Q: What does PW91 give for a (1 0 0) slab of IrNiGe2 (No. 31) (7.2 Å film)?
A: The calculated Eg is 0.00 eV.

Q: What does GGA-PBEsol give for the (001) surface of FeCo2 (I4/mmm) (5.3 Å film)?
A: The workfunction is 4.76 eV.

Task: estimate the PET-OMat-S (machine-learned potential) result for Ga2Al2As3Sb (No. 160).
Answer: incompressibility 57 GPa

Q: What does r²SCAN+rVV10 give for a neutral H interstitial in RbMnSb (No. 129) (under -1.5% of biaxial strain in the (001) plane (on the ordered crystal's own axes), 24-atom cell)?
A: The net spin magnetic moment per cell is 1 μ_B and the largest local magnetic moment (spin contribution) is 4.109 μ_B.

Q: What does PET-OMat-S+D3(BJ) (machine-learned potential) give for an In-on-Sn substitution in SnMoS4 (No. 187) (1 in 4)?
A: The substitution energy E_sub is 0.18 eV.

Q: What does PBE+D3(BJ) give for CsK2TeH (No. 123)?
A: The cell volume per atom is 34.0 Å³ per atom.

Q: What does MACE-MPA-0 (machine-learned potential) give for V2FeCo5N2 (No. 69)?
A: The polycrystalline shear modulus in the Voigt-Reuss-Hill approximation is 131.2 GPa, the E_VRH is 327.5 GPa, the highest Gamma-point phonon wavenumber of the calculated cell is 673.7 1/cm and the mixing enthalpy with respect to P4/mmm VFe3N and P4/mmm VCo3N is -17.52 meV/atom.

Task: estimate the GGA-PBE result for a (11-20) slab of MgCd2SeTe2 (No. 156) (4.5 Å film).
Answer: electron affinity χ 3.43 eV

Task: estimate the HSE06@PBE result for SnCN2H5Br3 (No. 38).
Answer: calculated Eg 1.07 eV

Task: estimate the HSE result for Sb2Se3 (antimony selenide) (No. 62).
Answer: calculated minimum direct band gap 1.282 eV
In the lab, it shows a smallest direct gap of 1.22 eV.

Task: estimate the optB88-vdW result for Ni substituting for Fe in rhombohedral BiFeO3 (R3c) (1 in 6).
Answer: net spin magnetic moment per cell 2 μ_B and largest local magnetic moment (spin contribution) 3.568 μ_B

Q: What does HSE06@PBE give for bromellite (beryllium oxide)?
A: The calculated maximum bandgap in the neighbourhood of the Fermi energy is 9.511 eV and the calculated occupied-unoccupied gap is 9.511 eV.
In the lab, BeO (P63mc) shows a band gap of 10.6 eV.

Task: estimate the PET-MAD-S 1.6 (machine-learned potential) result for a (1 1 0) slab of YCu (No. 221) (4.8 Å film).
Answer: E_surf 1.02 J/m^2

Task: estimate the GGA-PBEsol result for ZnCl2 (Pna21).
Answer: cell volume per atom 25.1 Å³ per atom
Experimentally, ZnCl2 (P21/c) has a volume of 25.10 Å³/atom (diffraction).

Task: estimate the MACE-MPA-0+D3(BJ) (machine-learned potential) result for a B-on-Si substitution in sinoite (disilicon dinitride oxide) (1 in 12).
Answer: substitution energy E_sub 1.61 eV

Q: What does HSE06@PBE give for a (11-20) slab of In2AlP3 (No. 156) (6.1 Å film)?
A: The electron affinity χ is 4.56 eV.

Task: estimate the r²SCAN result for CdZnSiS4 (No. 74).
Answer: effective mass of electrons 0.52 m₀

Task: estimate the GGA-PBEsol result for NbMo2 (No. 69).
Answer: transverse acoustic velocity vT in polycrystalline form 3.256 km s⁻¹ and Debye temperature from elastic wave velocities 431.3 K

Task: estimate the BLYP result for a (10-10) slab of wurtzite aluminum nitride (No. 186) (16.3 Å film).
Answer: electron affinity χ 2.34 eV
When AlN (wurtzite, P63mc) is measured, the electron affinity is 1.9 eV (298 K).

Task: estimate the GGA-PBE result for a (0 0 1) slab of FeB-type titanium monosilicide (7.5 Å film).
Answer: ⟨dNN⟩ 2.461 Å, slab thickness between the outermost nuclei 6.625 Å and minimum distance between any two atoms 2.371 Å

Q: What does GGA-PBEsol give for L12 PtAu3?
A: The ΔHf is 0.05 eV atom⁻¹.

Task: estimate the DFT-LDA result for a Bi-on-Te substitution in PbSnSeTe (No. 160) (1 in 7) (remark: doubtful: it includes the strain energy of another functional's geometry).
Answer: substitution energy E_sub 0.98 eV

Task: estimate the SevenNet-0 (machine-learned potential) result for K2O6BrCl (R3m).
Answer: cell volume per atom 18.6 Å³ per atom

Task: estimate the LAK result for the (110) surface of AlTaO4 (I41md) (6.9 Å film) (remark: doubtful: it includes the strain energy of another functional's geometry).
Answer: E_surf 1.35 J/m^2